Computed values

Formula; Functional; Atomic volume [Å^3/atom]; expt.
marcasite-type RuSb2; r2SCANh; 21.2; volume = 21.05 Å³/atom (diffraction)